{"compound": "CdTiO3", "space_group": "R3c, No. 161", "lab value": "CdTiO3 (Pna21): volume = 11.03 Å³/atom (diffraction)", "method": "SevenNet-l3i5 (machine-learned potential)", "cell volume per atom [A^3/atom]": 11.8}
{"compound": "Ca3Cu2O4Cl2", "space_group": "I4/mmm, No. 139", "system": "under uniaxial strain of +1.2% in the [001] direction", "method": "r2SCAN", "average transverse strain [%]": -0.119}
{"compound": "NbMo3S8", "space_group": "P-6m2, No. 187", "system": "+3% biaxial strain in (0001), no Poisson relaxation", "method": "GFN1-xTB (tight binding)", "remark": "doubtful: it relaxed to a cell whose proportions differ from the given one's by over 8%", "DOS within ~0.4 eV of E_F [states/eV per atom]": 0.253, "strain energy E_s [meV atom⁻¹]": 17.09, "direction-averaged in-plane stress σ_ip (positive for tension) [GPa]": 4.882}
{"compound": "Mg2CdZnSe4", "space_group": "Pm", "system": "-1% uniaxial strain along [100]", "method": "PET-MAD-S 1.6 (machine-learned potential)", "remark": "without LO-TO splitting", "maximum zone-center phonon frequency (no LO-TO splitting) [cm-1]": 297}